{"compound": "SbB3N4", "space_group": "No. 44", "method": "GFN1-xTB (tight binding)", "average volume per atom [Å³ per atom]": 13.4}
{"compound": "L11 PtCu", "space_group": "No. 166", "system": "ε_biax = -0.5% in the (0001) plane", "method": "r²SCAN", "a-axis lattice constant [Å]": 2.710, "c [Å]": 12.80, "crystal density [g/cm^3]": 15.82, "average nearest-neighbour interatomic distance [Å]": 2.646, "shortest bond length from Cu to its first coordination sphere [Å]": 2.646, "distance from Cu to its farthest first-shell neighbor [Å]": 2.710, "experimental value": "unstrained PtCu (L1_1 (rhombohedral, ordered), R-3m): a = 2.7, c = 12.9 Å; unstrained PtCu (rhombohedral mineral, R-3m): density 15.63 g/cm³ (calculated from X-ray cell)"}
{"compound": "Al2PAs", "space_group": "No. 160", "system": "ε_biax = -2.4% in the (0001) plane", "method": "r²SCAN", "theoretical energy band gap [eV]": 1.49}
{"compound": "FeSbS2Se2", "space_group": "No. 187", "method": "DFT-LDA", "remark": "not the ground state", "magnetic moment per atom [μB/atom]": 0.30}
{"compound": "CdCl2", "space_group": "R-3m", "system": "on the lattice of CdBr2", "method": "HSE03", "theoretical direct band gap [eV]": 4.704, "experimental value": "unstrained CdCl2 (R-3m): band gap 6.4 eV (single crystal, near-normal-incidence reflectance)"}
{"compound": "BaMnS3", "space_group": "P63/mmc", "method": "GGA-PBEsol", "average volume per atom [Å³ per atom]": 20.8}
{"compound": "Co5Ge2Si3", "space_group": "No. 123", "method": "GGA-PBE", "a-axis lattice constant [Å]": 2.790, "c [Å]": 14.78, "crystal density [g/cm^3]": 7.564, "average nearest-neighbour interatomic distance [Å]": 2.425, "shortest bond length from Ge to its first coordination sphere [Å]": 2.527, "distance from Ge to its farthest first-shell neighbor [Å]": 3.158}
{"compound": "LaGeAlTiO6", "space_group": "No. 216", "method": "r²SCAN", "average volume per atom [Å³ per atom]": 11.1}
{"compound": "Zn3Ge2", "space_group": "No. 127", "system": "under an applied pressure of 8 GPa", "method": "DFT-LDA", "theoretical energy band gap [eV]": 0.00}
{"compound": "Sn3PtS8", "space_group": "No. 166", "method": "GGA-PBEsol", "K_0 [GPa]": 43}
{"compound": "MoOsSe2Te2", "space_group": "No. 10", "method": "MACE-MPA-0 (machine-learned potential)", "remark": "without LO-TO splitting", "highest phonon wavenumber at q = 0 (without LO–TO splitting) [cm-1]": 197}
{"compound": "antifluorite Mg2Sn", "method": "PBE0", "theoretical direct band gap [eV]": 2.680, "experimental value": "smallest direct gap 1.2 eV"}
{"compound": "Li2O", "space_group": "Pn-3m", "method": "GGA-PBEsol", "average volume per atom [Å³ per atom]": 11.8, "experimental value": "Li2O (Fm-3m): volume 8.22 Å³/atom (diffraction)"}
{"compound": "Ba3SrMo4O16", "space_group": "P1", "system": "+1.5% biaxial strain in the (010) plane, other dimensions held", "method": "AM05", "theoretical energy band gap [eV]": 3.90}
{"compound": "PdO", "space_group": "No. 216", "method": "r²SCAN", "remark": "doubtful: a missing or small moment may come from starting with too little spin, or none", "ΔE (vs. P42/mmc phase) [meV/atom]": 758.5}
{"compound": "Pb2ZrTiO6", "space_group": "R3m", "system": "-0.5% biaxial strain in the (0001) plane", "method": "r²SCAN", "m_e* [m_e]": 1.38}